TlCuThSe3 (Cmcm): calculated and measured properties

Volume: calculated: DFT-HSE06 28.06 Å³/atom; DFT-PBE 28.4 Å³/atom; DFT-PBEsol 26.41 Å³/atom; DFT-r2SCAN 27.81 Å³/atom; r²SCAN+rVV10 26.94 Å³/atom; MACE-MPA-0 (machine-learned potential) 28.47 Å³/atom | expt.: 26.79 Å³/atom (100 K, diffraction)